First-principles data

Within PBEsol, Mo5B2Si (I4/mcm) (at 5 GPa) is found to have an a-axis lattice constant of 5.967 Å, a cell length c of 10.95 Å, a calculated density of 9.021 g/cc, a ⟨d_NN⟩ of 2.279 Å, a shortest center-to-vertex distance in the B coordination polyhedron of 2.054 Å and a d_max from B to its first coordination shell of 2.371 Å. As measured, Mo5B2Si (I4/mcm) at ambient pressure has a = 6.027, c = 11.067 Å. As measured, Mo5B2Si (T2, tetragonal D8, I4/mcm) at ambient pressure has a density of 8.8 g/cm³.
Within PBEsol+D3(BJ), In2PSb (R3m) (remark: doubtful: it includes the strain energy of another functional's geometry) is found to have an E_f of -0.01 eV/atom.
Within PET-OMAD-S (machine-learned potential), PbTiN2 (P4/nmm) is found to have a lowest ω_opt(Γ) (< 0 if imaginary) of 11.59 cm^-1.
Within PET-OMat-S (machine-learned potential), defect chalcopyrite CdGa2Se4 is found to have a cell volume per atom of 27.1 Å3/atom. When it is measured, the volume is 25.28 Å³/atom (diffraction).
Within r2SCAN, Mg3Sb2As2P2 (Cmm2) (+1% uniaxial deformation along [010]) is found to have a cell volume per atom of 26.8 Å3/atom.
Within rSCAN, Tl3AsS3 (R3m) is found to have a hole conductivity effective mass (directional harmonic mean) of 0.404 mₑ.
Ga2Al2N3P (Pm) was studied in MS2, where its computed bandgap equals 0.59 eV.
LaIn3B4O12 (R32) was studied in PBE (remark: doubtful), where its hole conductivity effective mass (directional harmonic mean) equals 2.646 mₑ.
Within r2SCAN+SOC, PbSi11 (P3m1) is found to have an E_f of 0.12 eV/atom.
Pb3STe2 (I4/mmm) was studied in PET-MAD-S 1.6 (machine-learned potential), where its shear modulus (VRH average) equals 20.38 GPa, its Hill-averaged Young's modulus equals 52.52 GPa, its elastic modulus C11 equals 68.78 GPa, its elastic modulus C12 equals 45.24 GPa, its elastic modulus C13 equals 9.64 GPa and its elastic modulus C33 equals 105.8 GPa.
Within WC, Ti3AlB (Pm-3m) (-2.4% uniaxial deformation along [110]) is found to have an electronic DOS in a window of about ±0.2 eV centered on the Fermi energy of 0.610 states/eV per atom.
Within PBE, Ga4PAs2Sb (Pm) (under biaxial strain of -1.2% in the (001) plane) is found to have a strain energy per atom of 3.128 meV atom⁻¹ and an average in-plane stress (σ_xx + σ_yy)/2 (tensile > 0) of -1.612 GPa.
Within PET-OMAD-S+D3(BJ) (machine-learned potential), SnPtS2Se2 (Pm) (remark: doubtful: it relaxed to a cell whose proportions differ from the given one's by over 8%) is found to have a cell volume per atom of 19.6 Å3/atom.
Within PET-OMAD-S (machine-learned potential), T-YTaO4 (I41/a) (remark: without LO-TO splitting) is found to have a maximum zone-center phonon frequency (no LO-TO splitting) of 792 cm^-1. In experiments on YTaO4 (C2/c), the highest zone-centre phonon is 825 cm⁻¹ (powder, Raman at room temperature).
Within PBEsol, ZrCl4 (P2/c) is found to have a computed direct band gap of 3.530 eV.
Within vdW-DF, GaAl3O6 (R3) is found to have a cell volume per atom of 9.3 Å3/atom.
Within PET-OMAD-S (machine-learned potential), Pb4CCl4 (I4/mmm) is found to have a bulk elastic modulus of 48 GPa.
HfTaNb2C4 (C2/m) (under biaxial strain of -1% in the (001) plane) was studied in MACE-MPA-0 (machine-learned potential), where its cell volume per atom equals 11.4 Å3/atom.
Within LDA, Ge2VSbTe5 (P3m1) (+0.5% uniaxial strain along [11-20]) is found to have an electronic DOS in a window of about ±0.2 eV centered on the Fermi energy of 0.448 states/eV per atom, a spin polarization around the Fermi energy of 91.12 % and a highest spin moment of any atom of 2.612 μB.
Within PBEsol, PdIn (Pm-3m) (-1% uniaxial deformation along [001]) is found to have a lowest ω_opt(Γ) (< 0 if imaginary) of 144.1 cm^-1.
Within rev-vdW-DF2, W2S3Se (P3m1) is found to have a cell volume per atom of 18.6 Å3/atom.
Within PBE, Li2TaNbO6 (P4/m) (remark: doubtful: it includes the strain energy of another functional's geometry) is found to have an E_f of -2.57 eV/atom.
Within r2SCAN, bct Sn (I4/mmm) is found to have a cell volume per atom of 27.1 Å3/atom. As measured, Sn (I4/mmm) has a volume of 29.51 Å³/atom (diffraction).
Ga2NP (P-6m2) was studied in rev-vdW-DF2, where its E_f equals 0.39 eV/atom.